Computed values

[RPBE] CoCuZnAl [P4mm], at 8 GPa: density of states N(E) averaged over approximately E_F ± 0.2 eV = 0.416 states/eV per atom, average v_F = 4.865 10⁵ m/s, spin polarization P close to the Fermi level = 10.68 %, largest local magnetic moment (spin contribution) = 0.152 μ_B
[DFT-PBE] VW4Si10 [I4/mmm]: formation energy from the elements = -0.36 eV atom⁻¹
[HSEsol] GeO2 (germanium oxide) [#180], at 6 GPa: computed lowest direct band-gap energy E_dir = 5.675 eV [observed: GeO2 (rutile, P42/mnm) at ambient pressure: band gap = 4.6 eV]
[PET-OMat-S (machine-learned potential)] AlGa3N2P2 [#156]: lowest ω_opt(Γ) (< 0 if imaginary) = 62.50 cm-1
[DFT (LDA)] Al3Co4Si [#146], +1.6% biaxial strain in the (0001) plane: total magnetic moment per atom = 0.23 Bohr magnetons per atom
[DFT (LDA)] CdCrTe2 [R3m]: density of states N(E) averaged over approximately E_F ± 0.2 eV = 0.501 states/eV per atom, average v_F = 3.512 10⁵ m/s, spin polarization P close to the Fermi level = 100 %, largest local magnetic moment (spin contribution) = 3.559 μ_B
[DFT-PBE] rock-salt PbSe [Fm-3m], -2% uniaxial strain along [111]: computed lowest direct band-gap energy E_dir = 0.409 eV [observed: unstrained PbSe (rocksalt, Fm-3m): smallest direct gap = 0.29 eV (300 K, direct)]
[DFT-PBEsol] Ag2TaW [#44], at 6 GPa: cell volume per atom = 16.4 Å³ per atom
[DFT-PBE] HfO6Pb2Ti [#25], +0.75% uniaxial strain along [010]: cell parameter a = 4.051 Å, cell length b = 8.072 Å, c = 4.264 Å, D_calc = 8.774 g/cm^3, nearest-neighbor distance averaged over all atoms = 2.057 Å, smallest first-neighbour distance of titanium = 1.766 Å
[PBE+D3] K2NaAlF6 (dipotassium sodium hexafluoroaluminate) [#225], +1.5% biaxial strain in the (111) plane: cell volume per atom = 14.3 Å³ per atom [observed: unstrained K2NaAlF6 (Fm-3m): volume = 13.36 Å³/atom (diffraction)]
[DFT-PBEsol] B7ReY3 [#63], -1.6% biaxial strain in the (001) plane: longest B bond length in the first coordination shell = 1.956 Å, strain component in the direction normal to (001) = 0.790 %
[DFT (LDA)] WPtSi [Pnma]: density of states N(E) averaged over approximately E_F ± 0.4 eV = 0.579 states/eV per atom